First-principles data

PW91 run on tetragonal Hf₃TiO₈ [I-42m] finished: harmonic mean of the directional hole effective masses = 1.664 m0
PBE+D3(BJ) run on orthorhombic InGaPAs [Pmm2] (remark: doubtful: it includes the strain energy of another functional's geometry) finished: E_f = -0.2 eV per atom
DFT (PBE) run on monoclinic Cd₂ZnTe₃ [Cm] finished: distance from zinc to the closest atom in its first coordination shell = 2.688 Å, longest Zn–neighbour distance in the first coordination sphere = 2.743 Å
PBE+D3(BJ) run on trigonal VSe₂ [P-3m1], +6.75% shear strain between [11-20] and [1-100] finished: avg. NN distance rNN = 2.445 Å, distance from selenium to the closest atom in its first coordination shell = 2.445 Å, longest Se–neighbour distance in the first coordination sphere = 2.499 Å
Stillinger-Weber (force field) run on CdHgTe2 [P3m1], +1.5% biaxial strain in the (0001) plane, other dimensions held (remark: without LO-TO splitting) finished: highest optical phonon frequency at Γ = 193 cm⁻¹
DFT (PBEsol) run on Rh2O3(II)-type In₂O₃ finished: lattice parameter a = 7.971 Å, b = 5.522 Å, lattice parameter c = 5.609 Å, calculated density = 7.470 g/cm3, avg. NN distance rNN = 2.143 Å [lab value: a = 7.929, b = 5.482, c = 5.59 Å (powder, on the paper's own axes); In2O3 (bcc, Ia-3): density = 7.18 g/cm³]
DFT (PBEsol) run on wurtzite GeC [P6₃mc] finished: cell volume per atom = 12 Å^3/atom
PBE+D3(BJ) run on rhombohedral ScSbSe₂Te [R3m] (remark: doubtful: the gap is so narrow that the bands may be inverted) finished: harmonic mean of the directional hole effective masses = 0.186 m0
DFT (PBE) run on rock salt SrTe (remark: without LO-TO splitting) finished: highest optical phonon frequency at Γ = 111 cm⁻¹
PBE+U run on rhombohedral Cr₇MnO₁₂ [R-3] finished: cell volume per atom = 10 Å^3/atom
rVV10 run on In4GaAlP6 [Cm] finished: harmonic mean of the directional hole effective masses = 0.172 m0
DFT (PBE) run on CdMnTe2 [P3m1] (remark: not the ground state) finished: E_f = -0.3 eV per atom
DFT (PBE) run on tetragonal RuCo₂Pd [P4/mmm] (remark: doubtful) finished: calculated band gap = 0.0 eV
DFT (PBE) run on monoclinic SnPtTe₄ [P2/m] finished: DOS within ~0.2 eV of EF = 0.370 states/eV per atom
PBE+D3(BJ) run on rhombohedral AsSbSTe₂ [R3m] finished: E_f = -0.1 eV per atom
DFT (PBE) run on CoPt6Si [P4/mmm] (remark: doubtful: it includes the strain energy of another functional's geometry) finished: E_f = -0.2 eV per atom
DFT (PBEsol) run on Pb2AlTaO6 [P4/mmm] finished: calculated band gap = 1.4 eV
DFT (r2SCAN) run on hexagonal Ti₆BSi₂ [P-62m] finished: total DOS at the Fermi energy = 0.524 states/eV per atom
revTPSS run on hexagonal WMoN₂ [P6₃/mmc] (remark: doubtful: it includes the strain energy of another functional's geometry) finished: energy relative to the P3m1 ordering with 12% unlike pairs = 38.28 meV atom⁻¹
DFT (PBEsol) run on cubic Rb₂S, -3% biaxial strain in the (001) plane, other dimensions held finished: energy relative to the unstrained structure = 10.77 meV atom⁻¹, average in-plane stress (tensile positive) = -1.615 GPa
DFT (PBEsol) run on orthorhombic Cr₃Hf₂ZrN₆ [Amm2] finished: net magnetic moment μ = 0.6 μB/atom
DFT (PBEsol) run on orthorhombic Lu₃GeN₃O₂ [Fmm2] (remark: doubtful) finished: harmonic mean of the directional hole effective masses = 0.959 m0
DFT (PBE) run on Sr2HfSnO6 [I4/m] (remark: doubtful) finished: harmonic mean of the directional hole effective masses = 2.099 m0
DFT (PBEsol) run on orthorhombic TiNb₃O₈ [Immm], -1% biaxial strain in the (001) plane finished: DOS within ~0.4 eV of EF = 0.501 states/eV per atom, energy relative to the unstrained structure = 4.246 meV atom⁻¹, average in-plane stress (tensile positive) = -5.731 GPa
LAK run on monoclinic Zr₂GeSiO₈ [C2/m] finished: harmonic mean of the directional hole effective masses = 1.827 m0
MS2 run on hexagonal AlN [P6₃mc], on the lattice of NbN finished: calculated smallest valence-to-conduction band gap at the same k-point = 2.308 eV [lab value: AlN (F-43m): smallest direct gap = 5.93 eV (film, spectroscopic ellipsometry)]
DFT (LDA) run on orthorhombic CuTlAl [Fmmm] finished: DOS within ~0.2 eV of EF = 0.344 states/eV per atom
DFT (r2SCAN) run on rhombohedral Y₂PbZrO₆ [R32] finished: calculated band gap = 2.3 eV
GFN1-xTB (tight binding) run on trigonal WMo₃S₃Se₅ [P3m1], +2.4% biaxial strain in the (0001) plane finished: cell volume per atom = 20 Å^3/atom
DFT (r2SCAN) run on rock-salt BaS [Fm-3m], at 1.5 GPa finished: lattice parameter a = 6.355 Å, calculated density = 4.383 g/cm3, avg. NN distance rNN = 3.178 Å, distance from sulfur to the closest atom in its first coordination shell = 3.178 Å, longest S–neighbour distance in the first coordination sphere = 3.178 Å, volumetric change = -3.064 % [lab value: BaS (NaCl (B1) type, Fm-3m) at ambient pressure: a = 6.381 Å; BaS (cubic, Fm-3m) at ambient pressure: density = 4.25 g/cm³ (298 K)]
GFN1-xTB (tight binding) run on In3GaN3As [P3m1], -1% biaxial strain in the (11-20) plane finished: cell volume per atom = 18 Å^3/atom
PBE0@PBE run on tetragonal Sr₂HfZrO₆ [P4/mmm], at 6 GPa finished: calculated smallest valence-to-conduction band gap at the same k-point = 6.415 eV